At the PBEsol+D3(BJ) level, MgO [Fm-3m] (+3% uniaxial strain along [111], other dimensions held) shows a m_h* (harmonic average over directions) of 0.836 m₀, an E_strained − E_unstrained of 9.109 meV atom⁻¹ and a uniaxial stress σ (positive in tension) of 10.34 GPa.
At the r²SCAN level, CdHgSTe [No. 156] shows a minimum optical phonon frequency ω_min at the Γ point (imaginary modes negative) of 20.13 cm⁻¹.
According to PBEsol, gallium chloride (GaCl2) [No. 52] (+1.5% biaxial strain in the (001) plane) has a cell volume per atom of 27 Å³/atom. When unstrained GaCl2 (Pnna) is measured, the volume is 27.92 Å³/atom (diffraction).
According to HSE06@PBE, GaAl2PAs2 [No. 156] (at 3 GPa) has a calculated minimum direct energy gap of 2.440 eV.
At the SCAN level, vacancy-ordered double perovskite Cs2SnCl6 (at 1 GPa) shows a cell volume per atom of 29 Å³/atom. Experimentally, Cs2SnCl6 (Fm-3m) at ambient pressure has a volume of 30.78 Å³/atom (diffraction).
At the PBE level, nickeline (NiAs) shows a minimum optical phonon frequency ω_min at the Γ point (imaginary modes negative) of 104.1 cm⁻¹.
At the PBEsol level, hafnium zirconium oxide (HfZr2O6) [No. 71] (at 4 GPa) (remark: doubtful) shows a m_h* (harmonic average over directions) of 0.697 m₀.
According to PET-OMAD-S (machine-learned potential), an isolated sheet of lead iodide (PbI2) (remark: without LO-TO splitting) has a highest Γ-point phonon frequency of 114 cm⁻¹.
According to r²SCAN, niobium zirconium oxide (NbZr2O6) [No. 71] has a mean density of states in a window of roughly ±0.2 eV centred on E_F of 0.658 states/eV per atom.
According to PBEsol, Cs2LiAsI6 [No. 123] (+3% biaxial strain in the (001) plane) has an out-of-plane strain normal to (001) of -2.294 %.
At the vdW-DF level, scandium aluminum oxide (ScAlO3) [No. 155] (+1% uniaxial strain along [0001]) (remark: doubtful) shows a conduction-band effective mass of 2.00 m₀.
According to PBEsol, scandium manganese antimonide (ScMn2Sb2) [No. 164] has a mean density of states in a window of roughly ±0.2 eV centred on E_F of 0.786 states/eV per atom and a maximum spin magnetic moment on a single atom of 3.375 μB.
According to EAM (force field), Fe4PtNi3 intermetallic [No. 12] (+1% biaxial strain in the (001) plane) has a cell volume per atom of 12 Å³/atom.
According to r²SCAN, AuAgSn3 [C2] has a cell volume per atom of 24 Å³/atom.
According to PBE, Ag3Cu9Sn4 [Pm] (remark: doubtful) has a mean density of states in a window of roughly ±0.4 eV centred on E_F of 0.254 states/eV per atom.
At the PET-OMat-S (machine-learned potential) level, barium hafnium titanium oxide (Ba3HfTi2O9) [No. 25] (+2.4% biaxial strain in the (100) plane) shows a cell volume per atom of 14 Å³/atom.